Computed values

When PdPtBa₄ (C2/m, #12) is calculated with HISS, the V/N is 47.2 A^3/atom. We ran r2SCAN on B2 CoZr (remark: not the ground state) and found that its V/N is 16.5 A^3/atom. As measured, it has a volume of 16.29 Å³/atom (diffraction). When Ca3SrTaNbO9 (P3m1) is calculated with MACE-MPA-0 (machine-learned potential), the V/N is 15.8 A^3/atom. When ZnPtCoZr (F4̄3m, #216) is calculated with PBEsol, the V/N is 14.9 A^3/atom.